DFT results

GW (G0W0@HSE06) run on NbBr4F in I4/m, start: HSE06 finished: calculated Eg = 3.24 eV
DFT (PBE) run on CsBiS2 in R-3m finished: calculated Eg = 1.25 eV [observed: CsBiS2 (γ): band gap 1.1 eV]
HSE06 hybrid DFT run on FePS in P21/c, monoclinic finished: calculated Eg = 1.22 eV [observed: band gap 0.25 eV (arsenopyrite type, ceramic, thermal gap, from data above 500 K, resistivity versus temperature)]
HSE06 hybrid DFT run on Al3B2P5O20 in I-4, tetragonal finished: calculated Eg = 8.11 eV
HSE06 hybrid DFT run on Ta2HfO6 in P42/mnm, tetragonal finished: calculated Eg = 0.98 eV
HSEsol run on ordered Hg0.2Zn0.8Te in I-4, tetragonal finished: calculated Eg = 1.72 eV
r2SCAN meta-GGA run on Li5AuAs2 in P63/mmc finished: calculated Eg = 0.18 eV
HSE06 hybrid DFT run on ZnSrO2 in Pnma, orthorhombic finished: calculated Eg = 3.90 eV [observed: ZnSrO2 (Pnma): band gap 3.95 eV (nanostructure, optical absorption edge)]
DFT (PBE) run on Mn2NiAl in P4/mmm finished: calculated Eg = 0.00 eV
HSEsol run on KRh2P2 in I4/mmm finished: calculated Eg = 0.00 eV
r2SCAN meta-GGA run on Mo3NiB3 in Cmcm finished: calculated Eg = 0.00 eV
HSE06 hybrid DFT run on Yb3SrF8 in Pm-3m, cubic finished: calculated Eg = 2.06 eV